{"formula": "GdZnPO", "sg": "No. 166", "case": "+0.5% uniaxial deformation along [1-100]", "lab value": "unstrained GdZnPO (R-3m): a = 3.918, c = 30.531 Å (single crystal, 300 K, single-crystal X-ray diffraction)", "xc": "GGA-PBEsol", "a-axis lattice constant [Å]": 3.894, "cell length c [Å]": 30.15, "crystal density [g cm⁻³]": 6.808, "average distance from each atom to its closest neighbor [Å]": 2.320, "shortest P–neighbor distance in the first coordination shell [Å]": 2.364, "distance from phosphorus to the furthest atom in its first coordination sphere [Å]": 2.519}
{"formula": "Li2PbGeS4", "sg": "No. 82", "case": "(001) plane strained biaxially by -3%, remaining dimensions unchanged", "xc": "GGA-PBEsol", "average electron effective mass [m₀]": 0.82}
{"formula": "Td-tantalum iridium telluride", "case": "-2% biaxial strain parallel to (001)", "lab value": "TaIrTe4 (Pmn21): a = 3.77, b = 12.421, c = 13.184 Å (single crystal, 113 K, single-crystal X-ray diffraction, on the paper's own axes)", "xc": "r2SCAN+D3(BJ)", "a-axis lattice constant [Å]": 3.707, "lattice constant b [Å]": 12.30, "cell length c [Å]": 13.69, "crystal density [g cm⁻³]": 9.403, "average distance from each atom to its closest neighbor [Å]": 2.687, "shortest Te–neighbor distance in the first coordination shell [Å]": 2.641}
{"formula": "Sr2HfRuO6", "sg": "I4/m", "case": "+2% biaxial strain in the (001) plane", "xc": "r²SCAN", "calculated energy band gap [eV]": 0.00}
{"formula": "InGa3P2As2", "sg": "Pmm2", "case": "+1% biaxial strain in the (001) plane", "xc": "GW (G0W0 from PBEsol)", "calculated lowest direct bandgap [eV]": 1.231}
{"formula": "SbAl5P3As3", "sg": "No. 8", "xc": "PET-MAD-S 1.6 (machine-learned potential)", "remark": "without LO-TO splitting", "highest phonon wavenumber at q = 0 (without LO–TO splitting) [cm^-1]": 460}
{"formula": "MoSeTe", "sg": "C2/m", "xc": "PBE+D2", "calculated energy band gap [eV]": 0.71}
{"formula": "alpha-lithium aluminate", "sg": "No. 166", "case": "-0.5% uniaxial deformation along [0001]", "xc": "RPBE", "static dielectric constant κ": 13.3}
{"formula": "InB5N6", "sg": "No. 187", "xc": "PBE+D3(BJ)", "crystal density [g cm⁻³]": 3.127, "average distance from each atom to its closest neighbor [Å]": 1.630, "a-axis lattice constant [Å]": 2.823, "cell length c [Å]": 19.46, "average distance from the In site to its 3 nearest neighbors [Å]": 1.630}
{"formula": "TiTaB2", "sg": "No. 166", "xc": "GGA-PBE", "E_form [eV/atom]": -0.52}
{"formula": "AuAg9In2", "sg": "Cmmm", "case": "+2.4% biaxial strain in the (001) plane", "xc": "GGA-PBE", "remark": "doubtful", "ΔE vs. the undeformed cell [meV per atom]": 2.756}
{"formula": "1T-hafnium diselenide", "sg": "No. 164", "case": "+1.5% biaxial strain parallel to (0001)", "xc": "PBE+D3(BJ)", "ΔE vs. the undeformed cell [meV per atom]": 3.988, "average in-plane normal stress (+ tensile, − compressive) [GPa]": 1.997}
{"formula": "Li3SbTe4", "sg": "Pmm2", "xc": "GGA-PBE", "electronic DOS in a window of about ±0.4 eV centered on the Fermi energy [states/eV per atom]": 0.416, "energy relative to the I-42m ordering [meV per atom]": 91.46}
{"formula": "Cd3Br4Cl2", "sg": "P-1", "case": "-3.6% biaxial strain in the (100) plane", "xc": "r²SCAN", "remark": "doubtful", "directional harmonic mean hole mass ⟨1/mh*⟩⁻¹ [m₀]": 1.184}
{"formula": "6H-SiC", "sg": "P63mc", "case": "started as P63mc (form 2)", "lab value": "volume = 10.36 Å³/atom (6-layer polytype, diffraction)", "xc": "GGA-PBEsol", "volume [Å³ per atom]": 10.3}
{"formula": "HfWS8", "sg": "No. 89", "xc": "GGA-PBE", "remark": "without LO-TO splitting", "highest phonon wavenumber at q = 0 (without LO–TO splitting) [cm^-1]": 374}
{"formula": "TaCd3", "sg": "No. 221", "case": "-0.5% biaxial strain parallel to (001)", "xc": "GGA-PBE", "calculated energy band gap [eV]": 0.00}
{"formula": "Ca2TiRuO6", "sg": "No. 123", "xc": "r2SCAN+rVV10", "remark": "doubtful", "maximum site-projected spin moment [Bohr magnetons]": 1.448}
{"formula": "fluorite TiO2", "sg": "Fm-3m", "xc": "WC", "remark": "doubtful: it includes the strain energy of another functional's geometry", "ΔE relative to P21/c [meV per atom]": 222.9}
{"formula": "Mg4TiSiO8", "sg": "P3m1", "xc": "GGA-PBEsol", "c13 [GPa]": 69.00, "c33 [GPa]": 314.9, "c44 [GPa]": 55.80, "Poisson's ratio (Hill)": 0.289, "vL (polycrystal) [km s⁻¹]": 7.640, "vt (polycrystal) [km s⁻¹]": 4.160}
{"formula": "Ti3SiO8", "sg": "No. 10", "case": "-1.2% biaxial strain parallel to (001)", "xc": "LAK", "calculated energy band gap [eV]": 2.14}
{"formula": "hexagonal-diamond Ge", "sg": "P63/mmc", "xc": "GGA-PBE", "lowest zone-center optical phonon frequency (negative if imaginary) [cm^-1]": 53.17}
{"formula": "wurtzite indium phosphide", "sg": "No. 186", "lab value": "InP (F-43m): bulk modulus = 72.9 GPa", "xc": "GGA-PBE", "incompressibility [GPa]": 59}
{"formula": "Ge3SiO8", "sg": "No. 3", "case": "uniaxial strain ∥ [100]: +4.5%, transverse dimensions constant", "xc": "GGA-PBE", "remark": "without LO-TO splitting", "highest phonon wavenumber at q = 0 (without LO–TO splitting) [cm^-1]": 734}